Simulation summary

At the r2SCAN+U level, MnSO3 in P21/c shows an average volume per atom of 14 Å^3/atom. As measured, MnSO3 (P21/c) has a volume of 13.38 Å³/atom (diffraction).
At the hybrid DFT (HSE06) level, SrThS3 in Pnma shows a calculated smallest direct gap of 2.84 eV, a calculated fundamental gap including spin–orbit effects of 2.82 eV and a calculated smallest same-k valence-to-conduction gap with SOC of 2.82 eV.
At the DFT (r2SCAN) level, orthorhombic Sr-Zn-Sn compound Sr₂ZnSn₃ in Pmm2 shows a Zn–Sn nearest-neighbor distance of 2.59 angstrom, a minimum Sn–Sn interatomic distance of 2.83 angstrom, a Sr–Sn nearest-neighbor distance of 3.51 angstrom and a Sr–Zn nearest-neighbor distance of 3.57 angstrom.
At the DFT (r2SCAN) level, TlAlMo2O8 in P-3m1 shows a Pugh's ratio B/G of 1.61, a longitudinal sound velocity of 4.24 km/s, a sound velocity v_T (shear mode) of 2.47 km/s, a mean sound velocity v_m of 2.74 km/s, a Debye characteristic temperature of 321 K and a κ_min of 0.79 W/m-K.